Simulation summary

Formula  Space group  Case  Theory  Cell volume per atom [Å³ per atom]  observed
MnNi7  No. 225  -  GGA-PBEsol  10.6  -
cobalt monoboride  No. 62  (010)-plane biaxial strain: -3%  BLYP  7.8  unstrained CoB (Pnma): volume 7.86 Å³/atom (diffraction)